Within MACE-MPA-0 (machine-learned potential), Cr2WAlN4 (space group P3m1) is found to have a bulk modulus of 255 GPa.
Ag2AlSn (space group P-6m2) was studied in LDA, where its heat of formation equals 0.02 eV atom⁻¹.
Within r2SCAN, zinc-blende MgS is found to have a calculated bandgap energy of 4.14 eV.
Within LAK, T′-CuPr2O4 is found to have a net spin moment of 0.50 μB/atom.
InCuGa2O4 (space group P-6m2) was studied in MACE-MPA-0 (machine-learned potential), where its heat of formation equals -1.50 eV atom⁻¹.
Within PBEsol, tetragonal intermetallic NiRu (space group P4/mmm, #123) is found to have a V/N of 11.9 Å^3/atom.
rhombohedral MoSTe (space group R3m, #160) was studied in PBE+D3(BJ) (remark: without LO-TO splitting), where its highest Γ-point phonon frequency equals 414 1/cm.
Within EAM (force field), fcc Ni is found to have a V/N of 10.9 Å^3/atom. In the lab, it shows a volume of 10.94 Å³/atom (293 K, diffraction).
CsCl-type RuHf (-3% (110) biaxial strain) was studied in r2SCAN, where its V/N equals 16.3 Å^3/atom. Experimentally, unstrained RuHf (Pm-3m) has a volume of 16.90 Å³/atom (diffraction).
Within PET-OMAD-S (machine-learned potential), cubic Cs2TaBiS6 (cesium tantalum bismuth sulfide) (space group Fm-3m, #225) is found to have a heat of formation of -0.67 eV atom⁻¹.
Within SevenNet-0 (machine-learned potential), monoclinic Ti5SnAs6 (titanium tin arsenide) (space group C2/m, #12) is found to have a V/N of 18.3 Å^3/atom.
hexagonal In2SrSbP (space group P63mc, #186) was studied in PBE, where its lowest Γ-point phonon frequency excluding acoustic modes (imaginary reported as negative) equals 27.51 1/cm.
rock-salt SrS (space group Fm-3m) was studied in PBEsol, where its low-frequency dielectric constant equals 11.4. When it is measured, the static permittivity is 9.4.
cubic Ba2ZrRuO6 (barium zirconium ruthenium oxide) (space group Fm-3m, #225) was studied in r2SCAN, where its net spin moment equals 0.20 μB/atom.
Within LDA, GeTi3Se8 (space group P-4m2) (at 1 GPa) is found to have an electronic DOS in a window of about ±0.4 eV centered on the Fermi energy of 0.438 states/eV per atom.
rock-salt TaC was studied in r2SCAN, where its lattice parameter along the a axis equals 4.463 Å, its density equals 14.41 g/cm³ and its mean nearest-neighbour (NN) spacing equals 2.232 Å. In experiments on it, a = 4.455 Å (rock-salt (B1), most probable value of several determinations) and the density is 14.5 g/cm³ (fcc).
Within PET-MAD-S 1.6 (machine-learned potential), orthorhombic intermetallic Na9Sn4 (space group Cmcm, #63) (+3% (001) biaxial strain) is found to have a V/N of 29.4 Å^3/atom. When unstrained Na9Sn4 (Cmcm) is measured, the volume is 28.99 Å³/atom (diffraction).
WSeO6 (space group P4mm) was studied in PBEsol, where its V/N equals 13.0 Å^3/atom.
trigonal ordered Mg0.25Zn0.75O (space group P3m1, #156) (+0.5% (0001) biaxial strain) was studied in r2SCAN, where its strain component in the direction normal to (0001) equals -0.509 %.
Hf3ZrN2 (space group Amm2) was studied in AM05, where its electronic DOS in a window of about ±0.2 eV centered on the Fermi energy equals 0.433 states/eV per atom.
Within GW (G0W0 from PBE), KBBF (KBe2BO3F2) (space group R32) (-2.25% biaxial strain in the (0001) plane) is found to have a calculated bandgap energy of 8.90 eV. Experimentally, unstrained KBe2BO3F2 (R32) has an optical gap of 8.43 eV (UV absorption edge).
BiNbSe4 (space group Cmmm) was studied in r2SCAN, where its electronic density of states at the Fermi level N(E_F) equals 0.202 states/eV per atom.
Within PET-OMat-S (machine-learned potential), tetragonal Ba2ScTaO6 (barium scandium tantalum oxide) (space group P4/mmm, #123) (remark: without LO-TO splitting) is found to have a highest Γ-point phonon frequency of 720 1/cm.
Within PBEsol, trigonal YInAlN3 (yttrium indium aluminum nitride) (space group P3m1, #156) is found to have a reciprocal of the direction-averaged inverse hole effective mass of 0.712 m_e.
CuAlTe2 (space group I-42d) was studied in CHGNet 0.3.0 (machine-learned potential), where its V/N equals 28.0 Å^3/atom.
L10 GaMn was studied in r2SCAN, where its net spin moment equals 1.42 μB/atom.
tetragonal intermetallic LiMnBi2 (space group P4/nmm, #129) was studied in PBEsol (remark: not the ground state), where its density equals 8.714 g/cm³, its mean nearest-neighbour (NN) spacing equals 2.925 Å, its lattice parameter along the a axis equals 4.402 Å, its c-axis length equals 9.436 Å and its mean bond length between the Li site and its 12 nearest neighbours equals 3.203 Å.
Within rev-vdW-DF2, trigonal MgGe2SnTe5 (space group P3m1, #156) (ε_[0001] = -0.5%, uniaxial) is found to have a V/N of 28.4 Å^3/atom.
Within revPBE, InGaN2 (space group P3m1) is found to have a V/N of 14.2 Å^3/atom.
Within PBE, rhombohedral Sb (space group R-3m, #166) (at 0.5 GPa) (remark: doubtful: the k-mesh, or the interpolation on it, may be too coarse) is found to have an electronic DOS in a window of about ±0.2 eV centered on the Fermi energy of 0.063 states/eV per atom.
Within LDA, tetragonal intermetallic NbNiCo2 (space group P4/mmm, #123) (keeping the NbRhCo2 lattice) is found to have a net spin moment of 0.15 μB/atom.
rock-salt BaSe (space group Fm-3m, #225) (at 0.5 GPa) was studied in HSE06@PBE, where its calculated E_g^dir equals 3.041 eV. Experimentally, BaSe (NaCl type, Fm-3m) at ambient pressure has a smallest direct gap of 3.66 eV (single crystal, 2 K, direct gap at X point).